DFT results

Sr6IrO in P-31m by r²SCAN+SOC -> atomic volume 40 Å³/atom
LaAlF6 in Fm-3m, No. 225, uniaxial strain ε = -2% along [110] by AM05 -> atomic volume 18 Å³/atom
MnCoHfSi2 in I-4m2, No. 119 by r²SCAN -> atomic volume 14 Å³/atom
C10H8N2O2S in P-1, No. 2 by HSE06+D3(BJ) -> atomic volume 10 Å³/atom; vs experimental value: volume 10.55 Å³/atom (100 K, diffraction)
YZn2Sn2 in P4/nmm, No. 129 by PBEsol -> atomic volume 22 Å³/atom
PdSe2 in Pa-3, +1% uniaxial strain along [010] by TM -> atomic volume 20 Å³/atom; vs experimental value: unstrained PdSe2 (Pbca): volume 21.20 Å³/atom (diffraction)
Sr12Si3GeO4 in Pm by r²SCAN -> atomic volume 26 Å³/atom
M'-lutetium tantalate, biaxial ε∥ = +2%, (100) plane by PBEsol -> atomic volume 12 Å³/atom; vs experimental value: unstrained LuTaO4 (P2/c): volume 11.92 Å³/atom (diffraction)
SrCaN4 in C2, No. 5 by PET-OMAD-S (machine-learned potential) -> atomic volume 14 Å³/atom
TaNb2 in Cmmm, No. 65 by PBEsol -> atomic volume 18 Å³/atom
LaO2 in Fm-3m by rSCAN -> atomic volume 16 Å³/atom
InTe in Fm-3m, -2% uniaxial strain along [110] by LDA -> atomic volume 28 Å³/atom; vs experimental value: unstrained InTe (Fm-3m): volume 29.22 Å³/atom (diffraction)
niobium(V) oxide (Nb2O5) in P-1, No. 2 by HSE06+D3 (remark: doubtful: a label or description may not fit the structure that was computed) -> atomic volume 13 Å³/atom; vs experimental value: Nb2O5 (C2/c): volume 11.91 Å³/atom (diffraction)
Ba3Ga4Ge2 in C2/m, No. 12, biaxial ε∥ = -0.75%, (001) plane by MACE-MPA-0 (machine-learned potential) -> atomic volume 28 Å³/atom
SmNiRuGe2 in I-4m2, No. 119, under 1.5 GPa by PET-OMat-S (machine-learned potential) -> atomic volume 17 Å³/atom
cubic CaRuO3 in Pm-3m by r²SCAN -> atomic volume 12 Å³/atom; vs experimental value: CaRuO3 (Pnma): volume 11.29 Å³/atom (diffraction)
Ti3NiS6 in R-3, -1.5% uniaxial strain along [1-100] by r²SCAN -> atomic volume 17 Å³/atom; vs experimental value: unstrained Ti3NiS6 (R-3): volume 16.95 Å³/atom (diffraction)
CoNi3S4 in P-43m, No. 215 by PBEsol -> atomic volume 16 Å³/atom
ScHf2NbO8 in I-4m2, No. 119 by r²SCAN -> atomic volume 13 Å³/atom
Ba3Mg3In2Ga in P-62m, +2% biaxial strain in the (11-20) plane by SevenNet-0 (machine-learned potential) -> atomic volume 33 Å³/atom
MoPd12 in Im-3 by PBEsol -> atomic volume 15 Å³/atom
Mo2STe3 in P3m1, +2% biaxial strain in the (0001) plane by LDA -> atomic volume 23 Å³/atom
KSbI4 in C2/m, No. 12, biaxial ε∥ = -0.75%, (100) plane by MACE-MPA-0+D3(BJ) (machine-learned potential) -> atomic volume 43 Å³/atom
La2NiSn in Pnma, No. 62 by r²SCAN -> atomic volume 28 Å³/atom